Task: estimate the DFT-HSE06 result for ZrTiO4 (P-4m2).
Answer: theoretical E_g 3.96 eV
Measurements on ZrTiO4 (alloy, Pbcn) find a band gap of 3.65 eV (diffuse reflectance at room temperature).

Q: What does revTPSS give for GeZnO2 (P-4m2) (on the lattice of CdZnO2)?
A: The theoretical E_g is 0.00 eV.

Q: What does TPSS give for antifluorite potassium hexachlorostannate?
A: The theoretical E_g is 2.80 eV.

Task: estimate the LAK result for ordered Sn₀.₂₅Si₀.₇₅ (#156).
Answer: theoretical E_g 0.43 eV